First-principles data

crystal  symmetry  case  theory  result  measured
orthorhombic AgMg₃Zn₂  #38  -  GGA-PBEsol  formation energy per atom -0.10 eV atom⁻¹  -
cubic SrAu₅  #216  -  r2SCAN+SOC  volume per atom 20.3 Å3/atom  SrAu5 (P6/mmm): volume 21.10 Å³/atom (diffraction)
SrMgPtGe2  I-4m2  -  PET-OMat-S (machine-learned potential)  volume per atom 21.0 Å3/atom  -
orthorhombic RbKCl₂F₂  #63  -  PET-MAD-S 1.6 (machine-learned potential)  compression modulus 24 GPa  -
orthorhombic K₂AgSb  #63  -1.5% axial strain in the [100] direction  r²SCAN  lowest zone-center optical phonon frequency (negative if imaginary) 55.55 cm^-1; mean electronic dielectric constant ε∞ 6.497; directionally averaged long-wavelength refractive index 2.549  -
hexagonal AlHfZn₄  #191  -  GGA-PBEsol  formation energy per atom -0.18 eV atom⁻¹  -
Zn4SSeTe2  P3m1  -  PET-MAD-S 1.6 (machine-learned potential)  lowest zone-center optical phonon frequency (negative if imaginary) 38.93 cm^-1; directionally averaged lattice thermal conductivity κL at 300 K 9.373 W/(m·K); 300 K lattice thermal conductivity (LTC) transverse to the c axis 10.00 W/(m·K); c-axis phonon thermal conductivity κph at T = 300 K 8.112 W/(m·K); orientation-averaged phonon thermal conductivity at 300 K for isotopically pure material 9.676 W/(m·K)  -
tetragonal SrCa₃S₄  #123  -1.5% axial strain in the [110] direction  BEEF-vdW  lowest zone-center optical phonon frequency (negative if imaginary) 72.80 cm^-1  -
monoclinic Fr₃Cs₃H₂F₄  #12  -  PET-MAD-S 1.6 (machine-learned potential)  volume per atom 29.9 Å3/atom  -
orthorhombic Ga₃AlP₂Sb₂  #25  -  GW (G0W0@HSE06)  calculated bandgap 1.18 eV  -
tetragonal Hf₃Zn₂In  #123  +1% axial strain in the [001] direction  rSCAN  mean density of states in a window of roughly ±0.2 eV centred on EF 0.714 states/eV per atom  -
TiCuAl6  Fm-3m  -  EAM (force field)  vL (polycrystal) 6.005 km/s; polycrystalline shear wave velocity 3.088 km/s; θD^el 406.2 K  -